Simulation summary

the tungsten titanium vanadium oxide WTiV<sub>2</sub>O<sub>8</sub> [Pm] was studied in GGA-PBE, where its heat of formation equals -2.4 eV/atom.
MgAl<sub>2</sub>S<sub>2</sub>Se<sub>2</sub> [R-3m] ((0001) in-plane biaxial strain of -2.4%, no out-of-plane cell relaxation) was studied in HSE06 hybrid DFT, where its theoretical VBM–CBM gap equals 3.2 eV.
Pb2GaNbO6 [P4/mmm] was studied in MACE-MPA-0 (machine-learned potential), where its average volume per atom equals 13 A^3/atom.
NaAlNBr [R3m] was studied in PBE+D3(BJ), where its average volume per atom equals 23 A^3/atom.
PtS-type PtO was studied in r2SCAN meta-GGA, where its heat of formation equals -0.4 eV/atom. As measured, it has a formation enthalpy of -71.2 kJ/mol, or -0.369 eV/atom (298 K).
Within GFN1-xTB (tight binding), the bismuth selenide BiSe<sub>3</sub> [R3m] is found to have an average volume per atom of 22 A^3/atom.
tetragonal PbTiO<sub>3</sub> was studied in GGA-PBE, where its average volume per atom equals 14 A^3/atom. In the lab, it shows a volume of 12.63 Å³/atom (diffraction).
Within GGA-PBE, ScGaAl2N4 [Pm] is found to have a heat of formation of -1.2 eV/atom.
Within PBE+D3(BJ), the aluminum indium phosphide Al<sub>3</sub>InP<sub>4</sub> [P-43m] (+1% [001] uniaxial strain) (remark: without LO-TO splitting) is found to have a highest Γ-point phonon frequency of 435 cm^-1.
Within DFT-LDA, SiSn [Pmma] is found to have an average volume per atom of 26 A^3/atom.
Within r2SCAN meta-GGA, Cd<sub>2</sub>SeTe [Pmmn] is found to have a DOS near E<sub>F</sub> (about ±0.2 eV) of 0.214 states/eV per atom.
Within GW (G₀W₀@PBE), the magnesium telluride MgTe [Fm-3m] ((001)-plane biaxial strain: +0.5%) is found to have a theoretical VBM–CBM gap of 1.2 eV. In experiments on unstrained MgTe (phase not stated), the band gap is 3.5 eV (approximate value).
Within GGA-PBEsol, theta-Al<sub>2</sub>O<sub>3</sub> ((001)-plane biaxial strain: -4.5%) is found to have an average volume per atom of 9 A^3/atom. Experiment gives unstrained Al2O3 (C2/m) a volume of 9.37 Å³/atom (diffraction).
beta-Si3N4 [P63/m] (+3% uniaxial strain along [11-20], other dimensions held) was studied in GGA-PBE, where its average distance from each atom to its closest neighbor equals 1.759 angstrom, its shortest center-to-vertex distance in the Si coordination polyhedron equals 1.755 angstrom and its distance from silicon to the furthest atom in its first coordination sphere equals 1.774 angstrom.
Within PBE+D3(BJ), the tantalum molybdenum sulfide TaMoS<sub>4</sub> [Pm] ((001) in-plane biaxial strain of +2.4%, no out-of-plane cell relaxation) is found to have an average distance from each atom to its closest neighbor of 2.439 angstrom, a shortest center-to-vertex distance in the Mo coordination polyhedron of 2.433 angstrom and a distance from molybdenum to the furthest atom in its first coordination sphere of 2.438 angstrom.
Within HSE06 hybrid DFT, In4Al2B2Sb3As5 [Amm2] is found to have a theoretical VBM–CBM gap of 0.5 eV.
R8 Si was studied in Tersoff (force field), where its isotropic shear modulus μ (Hill approximation) equals 40.06 GPa, its modulus of elasticity (Hill average) equals 104.8 GPa, its elastic stiffness constant C<sub>11</sub> equals 155.8 GPa, its elastic stiffness constant C<sub>12</sub> equals 66.06 GPa, its elastic stiffness constant C<sub>13</sub> equals 50.23 GPa and its elastic stiffness constant C<sub>33</sub> equals 175.3 GPa. Measurements on Si (Fd-3m) find a shear modulus of 64 GPa (300 K). Measurements on Si (phase not stated) find a Young's modulus of 160 GPa (membrane material).
Within HSE06@PBE, zinc-blende BP [F-43m] is found to have a theoretical lowest direct band-gap energy E<sub>dir</sub> of 4.356 eV. In experiments on BP (F-43m), the smallest direct gap is 4.25 eV (film, photo- and electroreflectance).
Within EAM (force field), CuCo<sub>2</sub> intermetallic [P-3m1] is found to have a lowest q = 0 optical phonon frequency ν<sub>opt</sub> (minus sign if imaginary) of 102.8 cm^-1.
the manganese cobalt gallium nitride Mn<sub>2</sub>CoGaN [P4/mmm] was studied in PET-OMat-S (machine-learned potential), where its elastic stiffness constant C<sub>44</sub> equals 70.66 GPa.
Within GGA-PBE, α-ZrSi [Pnma] (-0.75% biaxial strain in the (010) plane) is found to have a distance from silicon to the furthest atom in its first coordination sphere of 2.907 angstrom and a strain perpendicular to the (010) plane of 0.575 %.
the yttrium aluminum nitride YAl<sub>2</sub>N<sub>3</sub> [P-3m1] was studied in MACE-MPA-0 (machine-learned potential), where its average volume per atom equals 11 A^3/atom.
Sn<sub>2</sub>Ge<sub>2</sub>Se<sub>3</sub>Te [P4/mmm] was studied in DFT-LDA, where its average volume per atom equals 25 A^3/atom.
Within r2SCAN meta-GGA, 4H-SiC (pressure: 10 GPa) is found to have an average volume per atom of 10 A^3/atom. Measurements on SiC (51-layer polytype, R3m) at ambient pressure find a volume of 10.34 Å³/atom (diffraction).
Within GGA-PBEsol, InAlPAs [Pm] (+1.5% [010] uniaxial strain) is found to have a m<sub>e</sub>* of 0.09 m0.
the scandium aluminum nitride Sc<sub>4</sub>AlN<sub>5</sub> [C2/m] was studied in r2SCAN meta-GGA (remark: without LO-TO splitting), where its highest Γ-point phonon frequency equals 672 cm^-1.
Within GGA-PBE, the lanthanum lutetium aluminum oxide LaLuAl<sub>2</sub>O<sub>6</sub> [I-42m] (+1% [110] uniaxial strain) (remark: doubtful) is found to have a hole conductivity effective mass (directional harmonic mean) of 1.158 m0.
Ge<sub>5</sub>SiN<sub>8</sub> [I-4] ((001)-plane biaxial strain: +1%) was studied in GGA-PBEsol, where its E(ε) − E(0) equals 1.606 meV/atom and its average in-plane stress (σ<sub>xx</sub> + σ<sub>yy</sub>)/2 (tensile > 0) equals 2.617 GPa.
Within GGA-PBE, CoNiSi<sub>2</sub>As<sub>2</sub> [R3m] (sheared by +1.2% between the [1-100] and [11-20] axes) is found to have an average distance from each atom to its closest neighbor of 2.386 angstrom, a shortest center-to-vertex distance in the Si coordination polyhedron of 2.337 angstrom and a distance from silicon to the furthest atom in its first coordination sphere of 2.917 angstrom.
Within GGA-PBE, Ta3Mo3N4 [P4mm] (+2.25% shear strain between [110] and [001]) (remark: doubtful) is found to have a DOS near E<sub>F</sub> (about ±0.2 eV) of 0.316 states/eV per atom.
Within BLYP, ZrAgTeSe [R3m] (remark: doubtful: it includes the strain energy of another functional's geometry) is found to have a heat of formation of -0.6 eV/atom.
Ta2Hf2CN3 [P-6m2] (on the lattice of Ta2Nb2CN3) was studied in PW91, where its theoretical VBM–CBM gap equals 0.0 eV.